Within hybrid DFT (HSE06), the (110) facet of galena (PbS) (t_film = 6.4 Å) is found to have a work function Φ of 4.42 eV. In the lab, PbS (Fm-3m) shows a work function of 4.8 eV.
An oxygen substitutional on nitrogen (next to 2 Hf and 4 Sc) in cubic HfSc3N4 (space group Pm-3m, no. 221) (site fraction 1/16) was studied in DFT (r2SCAN), where its DOS near E_F (about ±0.4 eV) equals 0.149 states/eV per atom.
Within DFT (LDA), luzonite-type In0.75Ga0.25As (space group P-43m, no. 215) is found to have a lattice parameter along the a axis of 5.920 Å.
Within DFT (r2SCAN), N substituting for As (next to 3 Ga and 1 In) in InGa3As2Sb2 (space group R3m) (12.5% N) is found to have a DOS near E_F (about ±0.4 eV) of 0.101 states/eV per atom.
rhombohedral NbSTe (space group R3m, no. 160) was studied in DFT (PBEsol) (remark: doubtful: it includes the strain energy of another functional's geometry), where its formation energy per atom equals -0.78 eV/atom.
Within DFT (r2SCAN), an orthorhombic MnCoP(010) slab (space group Pnma, no. 62) (t_film = 5.1 Å) is found to have a DOS near E_F (about ±0.2 eV) of 0.744 states/eV per atom, a spin polarization near the Fermi level of -26.24 % and a largest on-site spin moment of 3.537 μ_B.
Within r2SCAN+D3(BJ), a 2D sheet of CdI2-type MgI2 (thickness 1 layer) is found to have a mean NN distance of 2.922 Å, a geometric thickness (center to center of the outermost atoms) of 3.337 Å and a lattice parameter along the a axis of 4.154 Å.
Within DFT (LDA), a 2D sheet of 2H-TaS2 (space group P63/mmc, no. 194) (2L) is found to have a calculated E_g of 0.00 eV.
Within DFT (PBE), a trigonal SrZn2AsSb(11-20) slab (space group P3m1, no. 156) (t_film = 4.3 Å) is found to have an electron affinity χ of 2.76 eV.
Within HSE06@PBE, triclinic ordered Hf0.5Zr0.5Br1.5Cl2.5 (space group P1, no. 1) is found to have a calculated E_g of 4.57 eV.
The (100) surface of ZrTiO4 (space group I-4m2) (7.8 Å film) was studied in DFT (PBE), where its ionisation energy equals 6.80 eV.
a trigonal Al3PAs2(11-20) slab (space group P3m1, no. 156) (t_film = 5.9 Å) was studied in vdW-DF-cx, where its electron affinity χ equals 5.03 eV.
CoRuSi4 (space group P4/mmm) was studied in DFT (PBEsol), where its lattice parameter along the a axis equals 3.727 Å, its unit-cell edge length c equals 5.895 Å, its calculated density equals 5.523 g/cm3, its mean NN distance equals 2.322 Å and its average distance from Ru to its 8 nearest neighbors equals 2.462 Å.
Within DFT (PBEsol), trigonal PdPt3Hg2Te6 (space group P-3m1, no. 164) (remark: doubtful) is found to have a formation energy per atom of -0.30 eV/atom.
rhombohedral V2O3 was studied in hybrid DFT (HSE06), where its largest on-site spin moment equals 1.517 μ_B. Experiment gives it an ordered moment of 1.2 μB (for V).
rhombohedral Ca2N (space group R-3m, no. 166) was studied in WC, where its DOS near E_F (about ±0.2 eV) equals 0.300 states/eV per atom and its ⟨v_F⟩ equals 4.589 10⁵ m/s.
Within WC, a monoclinic ordered Sb2Se1.5Te1.5(010) slab (space group C2/m, no. 12) (t_film = 6.2 Å) is found to have a work function Φ of 4.66 eV.
Within HSEsol, Ba2SbVO6 (space group Pm) is found to have a calculated E_g of 0.00 eV.
orthorhombic GeS (space group Pnma, no. 62) was studied in hybrid DFT (HSE06), where its calculated E_g equals 1.72 eV. Experimentally, it has a band gap of 1.59 eV (single crystal, room-temperature absorption).
a monoclinic GeSi2N4(010) slab (space group P21/m, no. 11) (t_film = 7.4 Å) was studied in DFT (r2SCAN), where its ionisation energy equals 6.02 eV.
rutile-type MnF2 was studied in B3LYP, where its calculated maximum bandgap in the neighbourhood of the Fermi energy equals 4.991 eV, its calculated gap between the highest occupied and lowest unoccupied levels equals 4.991 eV and its largest on-site spin moment equals 4.609 μ_B. In the lab, it shows a band gap of 9.0 eV (rutile) and an ordered moment of 5 μB (rutile, for Mn).
Within DFT (PBE), Al5AsP2Sb2 (space group P1) is found to have a mean atomic volume of 24.7 Å3/atom.
Within r2SCAN+rVV10, Bi4Sb2STe8 (space group C2/m) is found to have a hole effective mass m_h* harmonically averaged over directions of 0.160 m0.
beta-V2O5 (space group P21/m) was studied in PBE+D3(BJ) (remark: doubtful), where its electron band mass equals 1.05 m0.